[PBEsol] fcc Ru, point defect Co_Ru, 1 of 27 replaced: a-axis lattice constant = 3.758 Å, average distance from the dopant site to its 12 nearest neighbors = 2.646 Å, per-atom volume change ΔV/V_0 = -0.822 %
[PBE] M-YTaO4: a-axis lattice constant = 7.029 Å, lattice constant b = 11.07 Å, lattice parameter c = 5.095 Å, ρ = 7.362 g/cc, average nearest-neighbour interatomic distance = 1.976 Å, conventional-cell β = 130.6 ° [measured: b = 10.931 Å (powder X-ray diffraction, on the paper's own axes); YTaO4 (phase not stated): density 7.5 g/cm³ (Nb-activated phosphor)]
[PBEsol] ScHf5 (No. 189), point defect Ta_Sc, 1 of 6 replaced: a-axis lattice constant = 5.470 Å, lattice parameter c = 4.979 Å, average distance from the dopant site to its 12 nearest neighbors = 3.097 Å, per-atom volume change ΔV/V_0 = -0.645 %
[PBEsol] YScIn2N4 (No. 160): a-axis lattice constant = 3.313 Å, lattice parameter c = 31.92 Å
[r2SCAN] Th2N2Se (I4/mmm): a-axis lattice constant = 4.020 Å, lattice parameter c = 12.75 Å
[PBEsol] MoP (No. 187): a-axis lattice constant = 3.208 Å, lattice parameter c = 3.171 Å, ρ = 7.458 g/cc, average nearest-neighbour interatomic distance = 2.438 Å, shortest interatomic contact = 2.438 Å [measured: a = 3.23 Å (hP2), density 7.34 g/cm³]
[PBEsol] Nb2C (Pnma): a-axis lattice constant = 10.85 Å, lattice constant b = 3.068 Å, lattice parameter c = 4.942 Å, ρ = 7.986 g/cc, average nearest-neighbour interatomic distance = 2.163 Å, shortest interatomic contact = 2.163 Å [measured: Nb2C (Mo2C type, hexagonal, P63/mmc): density 7.85 g/cm³ (calculated from the lattice)]
[PBEsol] rutile VO2 (P42/mnm), F substituting for O, 12.5% F: a-axis lattice constant = 4.560 Å, lattice parameter c = 2.848 Å, average distance from the dopant site to its 3 nearest neighbors = 2.095 Å, per-atom volume change ΔV/V_0 = 2.663 %